First-principles data

When Cu4AgZn4Ga in P4/m is calculated with r²SCAN+rVV10, the crystallographic density Dx is 8.86 g cm⁻³, the signed distance to the hull of all other phases (positive above) is 33 meV per atom, the E_coh is 3.02 eV atom⁻¹ and the density of states at the Fermi level is 0.21 per eV per atom. When ZnAu2GeS4 in I-4 is calculated with r2SCAN, the shear modulus is 16 GPa and the E-modulus is 43 GPa. When D019 Mn3Ga is calculated with PBEsol+DMFT at 600 K with a fixed double counting, the magnetic-ion character at the poorer band edge in DMFT, set to 0 if gapless or if a wide band determines the gap is 0.00 % and the DMFT lasting moment m averaged over the Mn sites is 3.30 μ_B. When cubic cobalt diselenide in Pa-3 is calculated with r²SCAN+rVV10, the atomic volume is 16.7 Å³ per atom. Experiment gives it a volume of 16.76 Å³/atom (diffraction).